DFT results

When Ca2NiPtN (P4/mmm, tetragonal) is calculated with r²SCAN, the atomic volume is 17.3 A^3/atom. When Pb3Ge2HgTe6 (C2/m, monoclinic) is calculated with HSEsol, the atomic volume is 29.5 A^3/atom. When Na4AuIBrCl (P2/m, monoclinic) (+0.8% [001] uniaxial strain) is calculated with r²SCAN, the atomic volume is 27.2 A^3/atom. We ran BEEF-vdW on Cu5InSb (P4/mmm, tetragonal) and found that its atomic volume is 16.5 A^3/atom. We ran PET-MAD-S 1.6 (machine-learned potential) on cinnabar cadmium telluride (P3_121, trigonal) and found that its atomic volume is 31.4 A^3/atom. In the lab, CdTe (F-43m) shows a volume of 34.01 Å³/atom (diffraction). We ran GGA-PBEsol on Rb2CaCl2I2 (I4/mmm, tetragonal) (at 4.5 gigapascals) and found that its atomic volume is 31.1 A^3/atom. When Zr2Ni2Sn (Cmmm, orthorhombic) is calculated with HSE, the atomic volume is 17.4 A^3/atom. In experiments on Zr2Ni2Sn (P4/mbm), the volume is 17.05 Å³/atom (diffraction). We ran TM on CsCdSb (P63/mmc) and found that its atomic volume is 39.1 A^3/atom.